Ho4Si2O7S3 (I41/amd): calculated and measured properties

Volume. In the lab it is 14.45 Å³/atom (diffraction) and 14.40 Å³/atom (diffraction). Calculations give 14.24 Å³/atom with r²SCAN.